First-principles data

IrPTe in Pmn21, (010) surface, 14.7 Å film / sX-LDA / work function φ 5.09 eV
AlB2-type WB2 in P6/mmm / DFT-LDA / DOS near EF (about ±0.4 eV) 0.456 states/eV per atom
tetragonal Pt9Pd2Sb in P4/mmm / r2SCAN meta-GGA / lattice parameter a 3.999 Å / lattice constant c 11.71 Å
tetragonal Cd4MnS4Se(100) slab in I-4, 13.8 Å film / HSE06 hybrid DFT / calculated band gap 1.68 eV
Sc6RhAs2 in P-62m, (10-10) surface, 12.7 Å film / HSE06 hybrid DFT / DOS near EF (about ±0.2 eV) 0.641 states/eV per atom
cubic NpAl2 in Fd-3m / PBEsol+SOC / DOS near EF (about ±0.4 eV) 1.784 states/eV per atom / largest local spin magnetic moment μ_spin 3.349 μ_B / magnitude of the largest atomic orbital magnetic moment 2.702 μ_B; vs measured: ordered moment = 1.5 μB (cubic Laves phase (MgCu2 type), for Np, neutron diffraction or Mössbauer)
hexagonal V4GaGeC2(11-20) slab in P-6m2, 5.9 Å film / HSE12 (remark: doubtful: it includes the strain energy of another functional's geometry) / surface energy per unit area 2.71 J/m^2
monoclinic Y4Ga2Sn3Ge in Cm / HSEsol / calculated band gap 0.00 eV
Ni3N in P6322, S substituting for N, 16.7% S / PBEsol+DMFT / maximum dynamically screened moment of a d shell in the paramagnetic state 0.097 μ_B / maximum equal-time d-shell moment 1.073 μ_B
SrRhGe3 in I4mm, (100) surface, 8.8 Å film / HISS / work function φ 3.83 eV
Pd8Cd5Au3Bi2 in Cm / DFT (PBEsol) / mean interatomic distance between gold and its 12 nearest neighbouring atoms 2.907 Å / mean interatomic distance between cadmium and its 12 nearest neighbouring atoms 2.906 Å
rhombohedral Cd6ZnS4Se3 in R3m, As substitutional on S (site 3 of 4), 1 in 12 / AM05 (remark: doubtful: it includes the strain energy of another functional's geometry) / energy of substitution 2.45 eV
tetragonal Sc3Se(110) slab in I-4, 7.8 Å film / HSE06 hybrid DFT (remark: doubtful: it includes the strain energy of another functional's geometry) / surface energy per unit area 1.04 J/m^2
tetragonal Sc2Rh4ZnGa in P4/mmm, neutral Rh-on-Sc antisite defect (site 1 of 2), 32-atom cell, from the pure elements / MS-B86bl (remark: doubtful: it includes the strain energy of another functional's geometry) / energy of formation 2.65 eV
rhombohedral Ti4Co3Pd(11-20) slab in R-3m, 10.6 Å film / DFT (PBEsol) / magnetic moment per atom 0.03 μB per atom
Ir2Si in Pnma, Pt substituting for Ir (site 1 of 2), 1 in 16 / r2SCAN meta-GGA / DOS near EF (about ±0.4 eV) 0.467 states/eV per atom
tetragonal LaIrPdAs2 in P4/nmm, Zr substitutional on La, 1 in 8 / r2SCAN meta-GGA / DOS near EF (about ±0.4 eV) 0.399 states/eV per atom
Th3As4 in I-43d, Y substituting for Th, 1 in 12 / r2SCAN-L / energy of substitution 0.65 eV
RhPt4 in I4/m / MVS / calculated band gap 0.00 eV
tetragonal FeCoNi3(110) slab in I4mm, 3.5 Å film / HSE06 hybrid DFT / calculated band gap 0.00 eV
tetragonal Au2Cu(001) slab in I4/mmm, 11.4 Å film / r2SCAN meta-GGA (remark: doubtful) / work function φ 4.97 eV
LuOBr in R-3m, sheet, 1 layer / optB88-vdW / directionally averaged hole effective mass (harmonic mean) 1.229 m_0
trigonal Na2ThAs2(10-11) slab in P-3m1, 10.3 Å film / DFT (PBEsol) / surface energy per unit area 1.40 J/m^2
trigonal Sr3Ga3Ge2TaO14 in P321 / TM / calculated width of the largest electronic gap close to EF 3.694 eV / calculated energy separation between the highest filled and lowest empty states 3.694 eV
Sr2IrAuIn4 in Amm2, neutral Ir vacancy, 32-atom cell, from the pure elements / optB88-vdW (remark: doubtful: it includes the strain energy of another functional's geometry) / energy of formation 0.92 eV
tetragonal Ir2ZnGa in P4/mmm, neutral Zn-on-Ga antisite defect, 32-atom cell, from the pure elements / DFT (PBEsol) / energy of formation 0.75 eV
tetragonal Ti4Nb4Zn(100) slab in I4/mmm, 18.7 Å film / r2SCAN meta-GGA / mean distance to the closest neighbouring atom 2.761 Å / slab thickness between the outermost nuclei 17.13 Å / minimum nearest-neighbour distance 2.717 Å
3C-carborundum in F-43m / CAM-B3LYP / calculated width of the largest electronic gap close to EF 5.396 eV / calculated energy separation between the highest filled and lowest empty states 5.396 eV; vs measured: band gap = 2.3 eV
SrSiO3 in Pna21, Sb substituting for Si, 1 in 8 / DFT-LDA / calculated width of the largest electronic gap close to EF 2.270 eV / calculated energy separation between the highest filled and lowest empty states 0.420 eV
orthorhombic palladium diselenide in Pbca, Hf substitutional on Pd, 1 in 8 / SevenNet-l3i5 (machine-learned potential) / energy of substitution -1.82 eV
tetragonal V2CoPd(110) slab in P4/mmm, 5.5 Å film / r2SCAN+rVV10 / DOS near EF (about ±0.2 eV) 1.058 states/eV per atom
A15 V3Pd in Pm-3n / DFT (PBEsol) / lattice parameter a 4.750 Å; vs measured: a = 4.816 Å (diffraction)